Computed values

Formula	Symmetry	Case	Functional	Remark	Result	measured
InB7N8	Cmm2	-	DFT (LDA)	doubtful	directionally averaged hole effective mass (harmonic mean) 0.691 m0	-
TaCr2	P63/mmc	20 GPa	SevenNet-l3i5 (machine-learned potential)	-	V/N 13.0 Å³/atom	TaCr2 (P63/mmc) at ambient pressure: volume 14.11 Å³/atom (diffraction)
Fe2Co2PdNi3	Pmm2	-	MACE-MPA-0 (machine-learned potential)	without LO-TO splitting	top zone-centre optical mode 243 cm-1	-
Fe5NiTe6	P-3m1	-	PET-OMat-S (machine-learned potential)	-	formation energy 0.04 eV/atom	-
Zn3As2S2Cl8	C2/m	4 GPa	SevenNet-l3i5 (machine-learned potential)	-	V/N 21.1 Å³/atom	-
MgCu2O4	R3m	-	DFT-PBE	-	magnetic moment 0.13 μB/atom	-
CsTlIF2	Imm2	-	DFT-PBEsol	-	calculated smallest direct gap 2.011 eV	-
ordered Ga0.75Al0.25P	Amm2	biaxially strained by +0.75% in the (001) plane	DFT-PBEsol	-	ε(0) 12.3	-